Simulation summary

1. wurtzite HgS in P63mc, started as wurtzite: DFT (PBEsol) mean atomic volume 25.5 Å³/atom; vs experiment: HgS (F-43m): volume = 25.05 Å³/atom (diffraction)
2. Ni3Co2Tb in Cmmm, +2% biaxial strain in the (100) plane, other dimensions held: PET-OMat-S (machine-learned potential) elastic strain energy 10.11 meV atom⁻¹, mean in-plane normal stress in the tension-positive convention 5.677 GPa
3. tetragonal Pb$_2$CGe in P-4m2, #115: DFT (PBE) density 8.021 g/cm³, average nearest-neighbor distance ⟨d$_{NN}$⟩ 2.489 Å, cell length a 4.059 Å, average of the 2 shortest interatomic distances from the Pb site 2.403 Å
4. C54-titanium disilicide: DFT-LDA electronic DOS in a window of about ±0.2 eV centered on the Fermi energy 0.362 states/eV per atom
5. orthorhombic HgZnO$_2$ in Cmmm, #65, +3.6% [100] uniaxial strain, lateral dimensions fixed: DFT-LDA elastic strain energy 6.680 meV atom⁻¹, uniaxial tensile stress (negative in compression) 4.337 GPa
6. hexagonal boron nitride, +1.2% uniaxial deformation along [11-20]: DFT-LDA elastic strain energy 3.004 meV atom⁻¹, uniaxial tensile stress (negative in compression) 10.26 GPa
7. CdBr$_2$ (cadmium bromide), 2D form: PBE+D3 electron affinity 4.09 eV
8. RuPdSi4 in R-3m, +0.5% biaxial strain in the (0001) plane: MACE-MPA-0 (machine-learned potential) (remark: doubtful: it relaxed to a cell whose proportions differ from the given one's by over 8%) mean atomic volume 15.9 Å³/atom
9. trigonal CaPb$_2$Bi$_2$ in P-3m1, #164: DFT (PBEsol) electronic DOS in a window of about ±0.2 eV centered on the Fermi energy 0.440 states/eV per atom
10. monoclinic ZnSnO$_2$ in Pm, #6, (001) in-plane biaxial strain of +0.75%: DFT (PBE) longest O bond length in the first coordination shell 2.239 Å, strain perpendicular to the (001) plane -0.897 %
11. 2H-silicon carbide, -2.25% uniaxial deformation along [11-20]: HSE06@PBE calculated energy band gap 2.96 eV; vs experiment: unstrained SiC (2H, P63mc): band gap = 3.3 eV
12. orthorhombic InGa$_3$N$_4$ in Pmn2$_1$, #31: SevenNet-l3i5 (machine-learned potential) mean atomic volume 12.7 Å³/atom